First-principles data

We ran r2SCAN meta-GGA on an O interstitial defect in Zr$_{6}$Ga$_{3}$Si (space group Amm2) and found that its binding energy of one added O atom is 5.20 eV, its volume that one added O atom takes up is 0.3 Å³ and its change of the cell's net moment with one O atom added is 0.07 μB.
We ran r²SCAN+D4 on SiTeS (space group P$\bar{1}$) and found that its bulk modulus is 13 GPa.
We ran r²SCAN+rVV10 on Cs$_{2}$GeCl$_{4}$ (space group P2$_{1}$2$_{1}$2) and found that its volume is 36.1 Å³ per atom.
We ran r2SCAN meta-GGA on α-NbO2 (space group I41/a) and found that its bulk modulus is 237 GPa. When NbO2 (I41/a) is measured, the bulk modulus is 236 GPa (distorted rutile (alpha), single crystal, ultrasonic measurements).
When Ca3TeSe2 (space group P-3m1) is calculated with r²SCAN+rVV10, the density is 4.05 g/cm³, the energy above competing phases is 18 meV/atom and the cohesive energy is 4.61 eV/atom.
We ran r2SCAN meta-GGA on the (104) surface of LaRhPdSi$_{2}$ (space group I$\bar{4}$m2) and found that its surface energy is 1.27 J/m².
When Cu$_{13}$Se$_{2}$S$_{5}$ (space group P2$_{1}$) (element: Cu, temperature: 600, vacancies: 0) is calculated with PET-MAD corrected by r²SCAN, by classical dynamics, the log tracer diffusion coefficient of Cu (or its upper limit) at 600 K in the perfect crystal is -5.08 log₁₀ of cm²/s and the activation energy of Cu's diffusion in the perfect crystal, in dynamics under a potential corrected by DFT is 0.20 eV.
When Y5Zr4N8F2 (space group R-3m) is calculated with r²SCAN+rVV10, the energy of formation is -2.33 eV per atom.
We ran r²SCAN+rVV10 on Ra2InSb2F (space group P-4m2) and found that its shear modulus is 25 GPa and its Young's modulus is 62 GPa.
We ran r2SCAN meta-GGA on SrTiO$_{3}$ (strontium titanium trioxide) (space group Ima2) and found that its density is 5.10 g/cm³ and its cohesive energy is 6.45 eV/atom. In experiments on SrTiO3 (perovskite, cubic, Pm-3m), the density is 5.116 g/cm³ (298 K, X-ray).
When W$_{3}$Pt$_{2}$C$_{2}$ (space group P6$_{3}$/mmc) is calculated with r2SCAN meta-GGA, the energy of formation is -0.18 eV per atom.
When AgAuSc$_{2}$O$_{4}$ (space group R$\bar{3}$m) is calculated with r²SCAN+rVV10, the density is 6.98 g/cm³ and the cohesive energy is 5.84 eV/atom.
When the (11-1) surface of RuNbO4 (space group P21/c) is calculated with r2SCAN meta-GGA, the work function is 5.26 eV.
We ran r2SCAN meta-GGA on Mn7Ni2Ga7 (space group Pmm2) and found that its bulk modulus is 105 GPa.
When Li$_{2}$Pd$_{3}$AuH$_{3}$ (space group P$\bar{6}$2m) is calculated with r²SCAN+rVV10, the density is 8.65 g/cm³, the energy above competing phases is 283 meV/atom, the cohesive energy is 3.13 eV/atom and the states at Fermi level is 0.19 per eV per atom.
When Ti$_{3}$W$_{2}$N$_{6}$ (space group Cmmm) is calculated with r2SCAN meta-GGA, the energy of formation is -1.19 eV per atom.